formula; symmetry; case; method; remark; result; lab value
C2N2S; Cmce; -; HSE06+D3; -; calculated band gap 5.2 eV; -
Cu3In3Ni2Pd4; P3m1; at p = 9 GPa; DFT (r2SCAN); -; volume 14 Å³/atom; -
C16H6Cl2N4; P2_1/c; -; HSE06+D3(BJ); -; lowest optical phonon at the zone centre (negative if imaginary) 16.12 cm⁻¹; -
AgBiCu; I4/mmm; uniaxial strain ε = -2.4% along [100]; TPSS; -; density of states within about 0.2 eV of the Fermi level 0.415 states/eV per atom; -
Fe4W; I4/m; -; DFT (r2SCAN); doubtful; calculated band gap 0.0 eV; -
C6H8Al2O4; P-1; uniaxial strain ε = -1% along [001]; evGW@r2SCAN; -; calculated band gap 5.6 eV; -
CdZn2SeTe2; P3m1; -; DFT (PBEsol); -; energy of formation -0.4 eV/atom; -
CoRu2Sb; Fm-3m; +1% biaxial strain in the (111) plane; v2-sregTM; -; net moment 0.5 μB/atom; -
CuCdHgGaS4; I-4; -; DFT (PBEsol); -; energy of formation -0.5 eV/atom; -
Si2Y; P6/mmm; uniaxial strain ε = +1% along [0001]; DFT (r2SCAN); -; "density of states within about 0.2 eV of the Fermi level 0.550 states/eV per atom; mean Fermi velocity 7.403 10⁵ m/s; energy relative to the unstrained cell 0.758 meV/atom; uniaxial stress, positive in tension 1.224 GPa"; -
Sb2Se2Te; R3m; -; HSE06+D3; -; volume 29 Å³/atom; volume 28.79 Å³/atom (diffraction)
Bi2FeMnO6; R-3; -; DFT (PBEsol); -; net moment 0.7 μB/atom; -
C10H6S2; P-1; -; DFT (LDA); -; calculated smallest direct gap 2.464 eV; -
MnSO4; C2/c; -; PBEsol+DMFT; not the ground state; "largest lasting moment of a d shell in the paramagnet 4.865 μB; largest instantaneous moment of a d shell 4.878 μB"; -
BaO3Pt; P6_3/mmc; -; vdW-DF3-opt2; -; volume 15 Å³/atom; -
Hg2Pb3S4Se; I-4m2; -; PET-OMat-S (machine-learned potential); -; lowest optical phonon at the zone centre (negative if imaginary) -28.79 cm⁻¹; -